Computed values

| Compound | Space group | System | Functional | Remark | Result | experiment |
|---|---|---|---|---|---|---|
| Si4GeC3 | P-43m | - | WC | doubtful | density of states within about 0.2 eV of the Fermi level 0.112 states/eV per atom | - |
| WTaIr₂Co₄ | Amm2 | - | DFT-PBE | doubtful | net magnetic moment 0.18 μB per atom | - |
| Nd₂NiO₄ | I4/mmm | biaxially strained by +1% in the (110) plane | PET-OMat-S (machine-learned potential) | - | energy relative to the unstrained cell 2.598 meV/atom; mean in-plane stress, positive in tension 2.901 GPa | - |
| Hf₃Ti₃N₄O₆ | Cm | biaxially strained by +2.4% in the (001) plane | LAK | - | theoretical band gap 2.49 eV | - |
| PtNi₆ | C2/m | ferromagnetic order | DFT (LDA) | - | volume 10.9 Å³ per atom | - |
| ZrTaC₂ | P4/mmm | biaxially strained by -0.8% in the (001) plane | DFT-PBEsol | - | density of states within about 0.2 eV of the Fermi level 0.281 states/eV per atom; mean Fermi velocity 7.514 10⁵ m/s; energy relative to the unstrained cell 3.671 meV/atom; mean in-plane stress, positive in tension -5.863 GPa | - |
| ordered In₀.₅Ga₀.₅N | P3m1 | under uniaxial strain of -3% in the [11̄00] direction | DFT-PBE | - | volume 13.7 Å³ per atom | - |
| LiNiAl₂ | Fm3̄m | - | DFT-PBEsol | - | density of states within about 0.2 eV of the Fermi level 0.247 states/eV per atom; mean Fermi velocity 9.309 10⁵ m/s | - |
| TaNbN2 | Pmma | - | DFT-PBEsol | - | density of states within about 0.4 eV of the Fermi level 0.183 states/eV per atom | - |
| Li₄Cd₂PbSn | R3̄m | - | r2SCAN+D3(BJ) | doubtful: it includes the strain energy of another functional's geometry | formation energy -0.33 eV per atom | - |
| MnFeTi2O6 | R3 | - | DFT-PBEsol | - | lattice constant a 5.038 Å; lattice constant c 13.82 Å; density 4.961 g/cm³; mean distance to the nearest neighbour 1.920 Å; shortest distance from Fe to its first shell of neighbours 2.023 Å; longest distance from Fe to its first shell of neighbours 2.127 Å | - |
| Ru₂Ni₂CuAl₅ | P2/m | under uniaxial strain of -2.4% in the [001] direction | revTPSS | - | density of states within about 0.2 eV of the Fermi level 0.352 states/eV per atom | - |
| nickel (Ni) | Fm3̄m | spin polarisation off | DFT-PBE | doubtful: the average over energy may be far from the value at the Fermi level itself, and can even change the other way | density of states within about 0.4 eV of the Fermi level 2.176 states/eV per atom | - |
| Cd3Zn2S3Se2 | Cm | +1.5% uniaxial strain along [001] | DFT-PBEsol | - | hole mass (harmonic mean over directions) 0.247 m_e; energy relative to the unstrained cell 1.229 meV/atom; uniaxial stress, positive in tension 1.235 GPa | - |
| Sr2HgB2O6 | R-3m | -3% biaxial strain in the (0001) plane, other dimensions held | DFT-PBEsol | doubtful | hole mass (harmonic mean over directions) 1.163 m_e | - |
| Ca₃Ni₄Ge₄ | I4̄3m | - | DFT-PBE | - | net magnetic moment 0.00 μB per atom | - |
| PdAuPb₄ | I422 | biaxially strained by +1.2% in the (001) plane | PET-MAD-S 1.6 (machine-learned potential) | - | energy relative to the unstrained cell 1.409 meV/atom; mean in-plane stress, positive in tension 0.757 GPa | - |
| Sc₃In₂Al₃N₈ | C2/m | +1.12% shear, axes [100] and [010] | DFT-PBEsol | - | theoretical smallest direct gap 1.564 eV | - |
| Mn3SnN | P-4m2 | - | DFT-PBE | - | lattice constant a 3.962 Å; lattice constant c 3.887 Å; density 8.097 g/cm³; mean distance to the nearest neighbour 2.123 Å | - |
| cubic K2TeCl6 | Fm-3m | - | DFT-r2SCAN | - | lowest optical phonon at the zone centre (negative if imaginary) -46.33 cm⁻¹ | - |
| rock-salt rubidium hydride | - | under biaxial strain of +1.5% in the (001) plane, other dimensions fixed | DFT-r2SCAN | - | hole mass (harmonic mean over directions) 0.965 m_e | - |
| 2H-WSSe | - | biaxially strained by +1% in the (0001) plane | r2SCAN+D3(BJ) | - | strain normal to the (0001) plane -0.371 % | - |
| LiBaBiTeO₆ | F4̄3m | - | LDA+U | - | volume 12.1 Å³ per atom | - |
| RbAuSe | Cmcm | +3% shear, axes [001] and [010] | PBE0@PBE | - | theoretical band gap 3.32 eV | - |
| ZnN₂O₆ | Pa3̄ | biaxially strained by -1.5% in the (110) plane | DFT-PBEsol | - | volume 11.5 Å³ per atom | - |
| table salt (NaCl) | P6₃/mmc | - | DFT-HSE06 | - | theoretical band gap 6.05 eV | NaCl (Fm-3m): band gap 8.5 eV |
| ordered Hf₀.₅Zr₀.₅Si | P2₁/c | under uniaxial strain of +1.5% in the [001] direction | PET-MAD-S 1.6 (machine-learned potential) | - | volume 17.4 Å³ per atom | - |
| Na₂Ta₂O₃S₃ | R3 | - | DFT-r2SCAN | - | volume 16.3 Å³ per atom | - |
| B20 RuGe | P213 | at 4 GPa | BLYP | doubtful: the gap is so narrow that the bands may be crossed or inverted | theoretical smallest direct gap 0.165 eV | RuGe (B20 cubic, P213) at ambient pressure: band gap 0.15 eV (ceramic, electrical resistivity) |
| ordered Ga₀.₅Al₀.₅N | P3m1 | external pressure of 2.5 GPa | HSE06@PBE | - | theoretical smallest direct gap 4.210 eV | - |
| SrZnOsO₄ | I4mm | - | MACE-MPA-0 (machine-learned potential) | - | volume 13.3 Å³ per atom | - |
| aluminium niobate (AlNbO₄) | Cmmm | biaxially strained by +2.4% in the (010) plane | DFT-PBE | - | energy relative to the unstrained cell 18.76 meV/atom; mean in-plane stress, positive in tension 11.63 GPa | - |